LAK run on Mg4Nb2O9 [P63/m] (remark: doubtful: it includes the strain energy of another functional's geometry) finished: ΔHf = -3.03 eV per atom; vs measured: Mg4Nb2O9 (P-3c1): formation enthalpy -4424 kJ/mol (powder, DSC heat of reaction of MgO with Nb2O5)
HSE06 hybrid DFT run on Ag2ZnSiSSe3 [Cc, #9] finished: ΔHf = -0.51 eV per atom
DFT (PBEsol) run on AgCu4Mg3Zn [Fmm2, #42] finished: ΔHf = -0.04 eV per atom
rVV10 run on MoWZr2S8 [P3m1, #156] finished: ΔHf = -1.13 eV per atom
r2SCAN meta-GGA run on SrPdAl3 [I4mm] finished: ΔHf = -0.56 eV per atom
DFT (PBE) run on Mn16AlGe12 [Cm, #8] finished: ΔHf = 0.03 eV per atom
PET-OMAD-S (machine-learned potential) run on Pb2Cd3SnS6 [P3m1, #156] finished: ΔHf = -0.52 eV per atom
DFT-LDA run on Ca3SiO [Imma, #74] (remark: doubtful: it includes the strain energy of another functional's geometry) finished: ΔHf = -1.70 eV per atom
HSE06 hybrid DFT run on Mg8SeTe7 [R3m] (remark: doubtful: it includes the strain energy of another functional's geometry) finished: ΔHf = -1.07 eV per atom
HSE06 hybrid DFT run on Sn2GeCdSe4 [Pm] (remark: doubtful: it includes the strain energy of another functional's geometry) finished: ΔHf = -0.40 eV per atom
DFT-LDA run on Sc3TiSn2N2 [P3m1] (remark: doubtful: it includes the strain energy of another functional's geometry) finished: ΔHf = -1.52 eV per atom
PET-MAD-S 1.6 (machine-learned potential) run on V2Pt3 [Immm, #71] finished: ΔHf = -0.57 eV per atom